## MgCd$_3$S$_4$ (Amm2, orthorhombic)
r²SCAN+rVV10 results
theoretical E$_g$: 1.88 eV

## Pb$_4$S$_3$Se (R-3m, rhombohedral), -1% (0001) biaxial strain
optB88-vdW results
theoretical E$_g$: 0.50 eV

## Cd$_5$Al$_3$ (Amm2, orthorhombic), ε$_{biax}$ = -1.5% in the (001) plane, all other strains zero
DFT (LDA) results
theoretical E$_g$: 0.00 eV

## PbSnSSe (Amm2, orthorhombic), uniaxially strained by -1% along [100]
rev-vdW-DF2 results
theoretical E$_g$: 0.64 eV

## cinnabar-type mercuric selenide
HSEsol results
theoretical E$_g$: 1.14 eV
experimental value: HgSe (F-43m): band gap 0.0 eV (zero-gap material)

## Cd$_5$SeTe$_4$ (C2/m, monoclinic)
revPBE results
theoretical E$_g$: 0.00 eV
experimental value: Cd5SeTe4 (alloy, F-43m): band gap 1.43 eV (photoluminescence)

## HfSn3O8 (C2/m)
r²SCANh results
theoretical E$_g$: 3.28 eV

## beta-MoSi2 (P6222)
hybrid DFT (HSE06) results
theoretical E$_g$: 0.56 eV

## TiIrCo$_2$ (P4/mmm, tetragonal), ε$_{biax}$ = +1% in the (110) plane, all other strains zero
DFT (r2SCAN) results
theoretical E$_g$: 0.00 eV

## GeSiCSn (Pmm2, orthorhombic)
SCAN results
theoretical E$_g$: 0.00 eV

## Ta$_2$ReMoP$_4$ (P3m1, trigonal)
DFT-PBEsol results
theoretical E$_g$: 0.00 eV

## NaLiTaNbO$_6$ (R3, rhombohedral)
HSE06@PBE results
theoretical E$_g$: 6.19 eV

## GaAl$_2$N$_3$ (P3m1, trigonal), P3m1 configuration, 17% heteroatomic pairs
HSE06@PBE results
theoretical E$_g$: 4.29 eV
experimental value: GaAl2N3 (alloy, P63mc): band gap 4.87 eV (film, optical transmittance and reflectance)

## SrPbTi$_2$O$_6$ (I4mm, tetragonal), same cell size and shape as BaSrTi$_2$O$_6$
DFT (LDA) results
theoretical E$_g$: 1.97 eV
experimental value: Pb0.5Sr0.5TiO3 (alloy): optical gap 3.55 eV (film)

## WMo3S8 (Pmm2), +2% biaxial strain in the (010) plane, other dimensions held
HSE06@PBE results
theoretical E$_g$: 1.18 eV

## lead(II) selenite, ultrathin sheet
PBE0@PBE results
theoretical E$_g$: 5.66 eV

## GaCN$_2$ (P6$_3$/mmc, hexagonal)
DFT (r2SCAN) results
theoretical E$_g$: 0.00 eV

## Sn$_4$C$_3$Ge (P3m1, trigonal), -3.6% (11-20) biaxial strain
rev-vdW-DF2 results
theoretical E$_g$: 0.00 eV

## Mg$_2$SeTe (R3m, rhombohedral)
DFT (r2SCAN) results
theoretical E$_g$: 2.38 eV

## GeSi$_2$N$_4$ (P2$_1$/m, monoclinic)
HSE06@PBE results
theoretical E$_g$: 5.00 eV

## CuSn$_4$ (Ccce, orthorhombic), ε$_{biax}$ = +3% in the (010) plane, all other strains zero
DFT-PBE results
theoretical E$_g$: 0.00 eV

## 8H-zinc(II) sulfide
TPSS results
theoretical E$_g$: 2.24 eV
experimental value: band gap 3.83 eV (8H)

## SnReS$_3$Se (P3m1, trigonal), under an applied pressure of 1.5 GPa
DFT-PBE results
theoretical E$_g$: 0.00 eV

## PbAl$_2$SnO$_6$ (I-42m, tetragonal)
DFT (r2SCAN) results
theoretical E$_g$: 0.78 eV